DFT results

With r2SCAN, we obtain for BaPt₅ (P6/mmm) (-1.5% biaxial strain in the (0001) plane) a cell parameter a of 5.500 angstrom, a c-axis length of 4.367 angstrom, a ρ of 16.15 g/cc, an average distance from each atom to its closest neighbor of 2.779 angstrom, a minimum first-shell distance around Pt of 2.700 angstrom and a distance from Pt to its farthest first-shell neighbor of 2.750 angstrom. As measured, unstrained BaPt5 (CaCu5 type, P6/mmm) has a = 5.505, c = 4.342 Å (quenched high-temperature phase) and a density of 16.21 g/cm³ (X-ray density, X-ray powder diffraction).
With PBEsol, we obtain for CsCl-type NiMn (at 1.5 GPa) a cell parameter a of 2.861 angstrom, a ρ of 8.056 g/cc, an average distance from each atom to its closest neighbor of 2.478 angstrom and an avg. NN distance at the Mn site (8 neighbors) of 2.478 angstrom. Measurements on NiMn (Pm-3m) at ambient pressure find a = 2.98 Å (diffraction).
Calculations on Pd₂GeBi (Cm) with PBE yield a cell parameter a of 7.053 angstrom, a b-axis length of 8.514 angstrom, a c-axis length of 5.427 angstrom, a ρ of 10.57 g/cc, an average distance from each atom to its closest neighbor of 2.716 angstrom and a conventional unit-cell parameter β of 107.6 degrees.
Calculations on Ga₂Al₂P₃As (Pm) (+3.6% uniaxial strain along [100]) with PBEsol yield a cell parameter a of 6.987 angstrom, a b-axis length of 3.856 angstrom, a c-axis length of 12.82 angstrom, a ρ of 3.525 g/cc, an average distance from each atom to its closest neighbor of 2.380 angstrom and a minimum first-shell distance around Ga of 2.360 angstrom.
With PBE, we obtain for GaAlN2 (P3m1) (+2% uniaxial strain along [1-100]) a cell parameter a of 3.216 angstrom, a c-axis length of 10.24 angstrom, a ρ of 4.575 g/cc, an average distance from each atom to its closest neighbor of 1.928 angstrom, a minimum first-shell distance around Al of 1.910 angstrom and a distance from Al to its farthest first-shell neighbor of 1.941 angstrom.
Calculations on PdCo₂NiO₄ (P2/m) (-0.75% biaxial strain in the (100) plane) with PBE yield a cell parameter a of 4.941 angstrom, a b-axis length of 2.822 angstrom, a c-axis length of 5.974 angstrom, a ρ of 7.166 g/cc, an average distance from each atom to its closest neighbor of 1.881 angstrom and a minimum first-shell distance around O of 1.858 angstrom.
Calculations on Cr6BC3 (Amm2) with PBE yield a cell parameter a of 6.929 angstrom, a b-axis length of 2.844 angstrom and a c-axis length of 9.208 angstrom.
Calculations on CuSnO₂ (P4/nmm) with rev-vdW-DF2 yield a cell parameter a of 3.827 angstrom, a c-axis length of 8.006 angstrom, a ρ of 6.067 g/cc and an average distance from each atom to its closest neighbor of 2.025 angstrom.